Simulation summary

PBE predicts that Ag3Ba4Ge20 [Pm-3n] has a formation energy of -0.27 eV/atom.
HSE06 predicts that B2 TlBr has a compression modulus of 20 GPa. Experimentally, it has a bulk modulus of 22.3 GPa (single crystal, 298 K, from single-crystal elastic constants).
PBE0 gives AgSbO3 [Fd-3m] (r2SCAN-optimized structure) a theoretical direct band gap of 2.84 eV. Experimentally, AgSbO3 (Fd-3m) has an optical gap of 2.3 eV (at room temperature, by spectroscopic ellipsometry, on a polished pressed pellet).
rev-vdW-DF2 predicts that TlSe-type InTlTe2 has a theoretical direct band gap of 0.58 eV.
PBEsol gives AuRbCl4 [C2/c] a V/N of 29.2 Å³ per atom. Measurements on it find a volume of 29.33 Å³/atom (diffraction).
PBE0 predicts that Nb3KO8 [Cmcm] (remark: without LO-TO splitting) has a highest phonon wavenumber at q = 0 (without LO–TO splitting) of 1024 cm-1.
r²SCAN predicts that ferroelectric TaLiO3 [R3c] has a formation energy of -2.95 eV/atom. Measurements on it find a formation enthalpy of -1419.2 kJ/mol (hexagonal, 298 K).
B3LYP gives MnV2O4 [Fd-3m] a V/N of 11.3 Å³ per atom. Measurements on it find a volume of 11.04 Å³/atom (diffraction).
r²SCAN gives B20 ReSi a formation energy of -0.29 eV/atom. Experiment gives it a formation enthalpy of -52.9 kJ/mol (298 K).
revPBE predicts that TiCoO3 [R-3] has a theoretical Eg of 0.32 eV. When it is measured, the band gap is 2.88 eV (powder, diffuse reflectance).
RPA gives 3R-CrCuO2 (r2SCAN+U relaxed structure) (remark: Reuss's bound; only a stand-in for this quantity) a compression modulus of 157 GPa. As measured, it has a bulk modulus of 156 GPa (3-layer polytype, powder, synchrotron XRD in diamond anvil cell).
r2SCAN+D4 gives CdP4 [P2_1/c] a V/N of 20.4 Å³ per atom. When it is measured, the volume is 20.67 Å³/atom (diffraction).
HSE06+D3 gives olivine FeLiPO4 (remark: D3 may have made this false) a cell parameter a of 10.214 Å, a length of lattice vector b of 5.956 Å and a unit-cell parameter c of 4.642 Å. Experimentally, it has a = 10.336, b = 6.007, c = 4.695 Å (powder X-ray diffraction, on the paper's own axes).
LDA predicts that rock salt KCl [Fm-3m] has an effective isotropic shear modulus μ of 11.8 GPa, an orientation-averaged Young's modulus of 30.5 GPa, an isotropic transverse contraction ratio of 0.291, a c11 of 59.4 GPa, a c12 of 6.8 GPa and a c13 of 6.8 GPa. In the lab, KCl (Fm-3m) shows a shear modulus of 9.6 GPa (polycrystal, 298 K), a Young's modulus of 24.1 GPa, a Poisson's ratio of 0.274 (300 K, isotropic average from elastic constants), a C11 of 40.3 GPa (300 K) and a C12 of 6.9 GPa (295 K).
AM05 gives NiCeC2 [Amm2] a V/N of 12.5 Å³ per atom.
vdW-DF-cx predicts that rock-salt BaSe [Fm-3m] has a theoretical direct band gap of 2.10 eV. In experiments on it, the smallest direct gap is 3.66 eV (NaCl type, single crystal, 2 K, direct gap at X point).